In the lab, unstrained CuGaSe2 (chalcopyrite, I-42d) shows a highest zone-centre phonon of 273 cm⁻¹ (single crystal, E mode, Raman). We ran PET-OMat-S+D3(BJ) (machine-learned potential) on chalcopyrite CuGaSe2 (under biaxial strain of +2.25% in the (110) plane) (remark: without LO-TO splitting) and found that its highest Γ-point phonon frequency is 236 cm^-1.

As measured, unstrained GaAs (F-43m) has a highest zone-centre phonon of 268.2 cm⁻¹ (far-infrared ellipsometry). We ran Tersoff (force field) on tetragonal GaAs (space group P4_2/mnm, tetragonal) (under biaxial strain of +2.4% in the (001) plane) (remark: without LO-TO splitting) and found that its highest Γ-point phonon frequency is 395 cm^-1.